Simulation summary

Formula & Space group & System & Theory & Remark & Result & measured \\
\hline
gallium(III) oxide (Ga$_{2}$O$_{3}$) & Pnma, no. 62 & +0.75% [100] uniaxial strain & r2SCAN+D3(BJ) & - & volume 11.3 Å³ per atom & unstrained Ga2O3 (C2/m): volume 10.44 Å³/atom (273 K, diffraction) \\
MnGe$_{4}$S$_{5}$ & I4, no. 79 & AFM, alternating (110) planes & r²SCAN & - & largest spin moment on one atom 4.246 μB & - \\
Co$_{3}$PdPt$_{2}$ & Amm2, no. 38 & AFM, alternating (010) planes & vdW-DF2 & - & density of states within about 0.4 eV of the Fermi level 1.452 states/eV per atom; largest spin moment on one atom 1.793 μB & - \\
ScSb$_{3}$Se$_{4}$Te$_{2}$ & - & 2D sheet, uniaxially strained in-plane by +2%, normal to a shortest lattice vector & r²SCAN & - & transverse strain in the plane -0.367 % & - \\
trigonal O8P2SrTi & P-3m1, trigonal & - & LDA+U & - & electron effective mass 1.04 electron masses & - \\
ScNiPd3In & R3m & - & PBEsol & - & density of states within about 0.2 eV of the Fermi level 0.625 states/eV per atom & - \\
Mn$_{3}$P & Cmcm, no. 63 & - & r²SCAN & not the ground state & magnetic moment 2.21 μB per atom & - \\
Fr$_{9}$Bi$_{2}$Sb & Immm, no. 71 & - & PET-MAD-S 1.6 (machine-learned potential) & doubtful: it relaxed to a cell whose proportions differ from the given one's by over 8% & formation energy -0.28 eV per atom & - \\
TaNbSe$_{5}$ & C2/m, no. 12 & - & MACE-MPA-0 (machine-learned potential) & - & shear modulus (Hill average) 18.10 GPa; Young's modulus (Hill average) 44.50 GPa; Poisson's ratio (Hill average) 0.230; longitudinal speed of sound in a polycrystal 3.032 km/s; transverse speed of sound in a polycrystal 1.796 km/s; elastic Debye temperature 194.4 K & - \\
fcc rhodium metal & - & -1.2% [111] uniaxial strain & PET-MAD-S 1.6 (machine-learned potential) & - & energy relative to the unstrained cell 2.779 meV/atom; uniaxial stress, positive in tension -5.394 GPa & - \\
KNp2Te6 & Immm & - & r²SCAN & - & magnetic moment 0.78 μB per atom & - \\
InGa$_{3}$Sb$_{3}$As & R3m, no. 160 & -2% [11$\bar{2}$0] uniaxial strain & PBEsol & - & energy relative to the unstrained cell 2.966 meV/atom; uniaxial stress, positive in tension -1.654 GPa & - \\
CsKZnPb & Ama2 & - & PET-OMat-S (machine-learned potential) & - & formation energy -0.13 eV per atom & - \\
Ga3Sn2 & R-3m & - & HSE06 & - & volume 22.9 Å³ per atom & - \\
In$_{2}$Ru & P4/mmm, no. 123 & - & PBEsol & - & density of states within about 0.4 eV of the Fermi level 0.479 states/eV per atom & - \\
TaSi7C8 & P3m1 & - & PET-OMat-S (machine-learned potential) & without LO-TO splitting & highest zone-center phonon 887 cm⁻¹ & - \\